{"compound": "Mn2CuAl3", "space_group": "Cmmm", "method": "r2SCAN meta-GGA", "remark": "the magnetic order is undecided", "max. atomic moment [μ_B]": 3.08, "saturation magnetisation μ_0M_s [T]": 0.00, "magnitude of the spin polarization at the Fermi level [%]": 0.00, "E(lowest non-FM order) − E(FM) [meV per magnetic atom]": -2}
{"compound": "UNiOs2", "space_group": "Fm-3m", "method": "r2SCAN meta-GGA", "max. atomic moment [μ_B]": 1.01, "saturation magnetisation μ_0M_s [T]": 0.00, "magnitude of the spin polarization at the Fermi level [%]": 0.00}
{"compound": "Fe2Ir3", "space_group": "R-3m", "method": "r2SCAN meta-GGA", "max. atomic moment [μ_B]": 3.08, "saturation magnetisation μ_0M_s [T]": 0.00, "magnitude of the spin polarization at the Fermi level [%]": 0.00, "E(lowest non-FM order) − E(FM) [meV per magnetic atom]": -61}
{"compound": "Ni2Pd", "space_group": "Immm", "method": "r2SCAN meta-GGA", "max. atomic moment [μ_B]": 0.91, "saturation magnetisation μ_0M_s [T]": 0.62, "magnitude of the spin polarization at the Fermi level [%]": 80, "E(lowest non-FM order) − E(FM) [meV per magnetic atom]": 49}
{"compound": "Ni2InSbO6", "space_group": "R3", "experiment": "ordered moment 1.89 μB (trigonal corundum-related Ni3TeO6 type, for Ni, 1.7 K, neutron powder diffraction)", "method": "r²SCAN+rVV10", "max. atomic moment [μ_B]": 1.61, "saturation magnetisation μ_0M_s [T]": 0.00, "E(lowest non-FM order) − E(FM) [meV per magnetic atom]": -36}
{"compound": "BaMnB2O5", "space_group": "P21/c", "method": "r²SCAN+U", "max. atomic moment [μ_B]": 4.13, "saturation magnetisation μ_0M_s [T]": 0.00, "E(lowest non-FM order) − E(FM) [meV per magnetic atom]": -23}
{"compound": "Mn6AlSi", "space_group": "P4/mmm", "method": "r2SCAN meta-GGA", "max. atomic moment [μ_B]": 3.55, "saturation magnetisation μ_0M_s [T]": 0.35, "magnitude of the spin polarization at the Fermi level [%]": 77, "E(lowest non-FM order) − E(FM) [meV per magnetic atom]": -195}
{"compound": "RbWOBr4", "space_group": "C2/m", "method": "r2SCAN meta-GGA", "max. atomic moment [μ_B]": 0.40, "saturation magnetisation μ_0M_s [T]": 0.00, "E(lowest non-FM order) − E(FM) [meV per magnetic atom]": -1}
{"compound": "Y6C2N", "space_group": "C2/m", "method": "r²SCAN+D4", "max. atomic moment [μ_B]": 0.04, "saturation magnetisation μ_0M_s [T]": 0.06, "magnitude of the spin polarization at the Fermi level [%]": 5}
{"compound": "TaV2O6", "space_group": "P1", "method": "HSE06 hybrid DFT", "remark": "the magnetic order is undecided", "max. atomic moment [μ_B]": 1.49, "saturation magnetisation μ_0M_s [T]": 0.34, "E(lowest non-FM order) − E(FM) [meV per magnetic atom]": 0.0}
{"compound": "Ti6Pb2O", "space_group": "P-3m1", "method": "r2SCAN meta-GGA", "remark": "the magnetic order is undecided", "max. atomic moment [μ_B]": 0.38, "saturation magnetisation μ_0M_s [T]": 0.00, "magnitude of the spin polarization at the Fermi level [%]": 0.00, "E(lowest non-FM order) − E(FM) [meV per magnetic atom]": -3}
{"compound": "Sc11Ga20CrO48", "space_group": "P1", "method": "r2SCAN meta-GGA", "remark": "the magnetic order is undecided", "max. atomic moment [μ_B]": 2.44, "saturation magnetisation μ_0M_s [T]": 0.04, "E(lowest non-FM order) − E(FM) [meV per magnetic atom]": 0.0}
{"compound": "FeUO4", "space_group": "Pca21", "method": "r²SCAN+U", "max. atomic moment [μ_B]": 3.41, "saturation magnetisation μ_0M_s [T]": 0.00, "E(lowest non-FM order) − E(FM) [meV per magnetic atom]": -2}
{"compound": "Bi16O25", "space_group": "I-42m", "method": "r2SCAN meta-GGA", "max. atomic moment [μ_B]": 0.52, "saturation magnetisation μ_0M_s [T]": 0.03, "E(lowest non-FM order) − E(FM) [meV per magnetic atom]": 4}
{"compound": "GaTi7O16", "space_group": "Immm", "method": "r²SCANh", "max. atomic moment [μ_B]": 0.05, "saturation magnetisation μ_0M_s [T]": 0.02}
{"compound": "Hf2VFeAl2", "space_group": "Amm2", "method": "r2SCAN meta-GGA", "max. atomic moment [μ_B]": 2.50, "saturation magnetisation μ_0M_s [T]": 0.19, "magnitude of the spin polarization at the Fermi level [%]": 5, "E(lowest non-FM order) − E(FM) [meV per magnetic atom]": -10}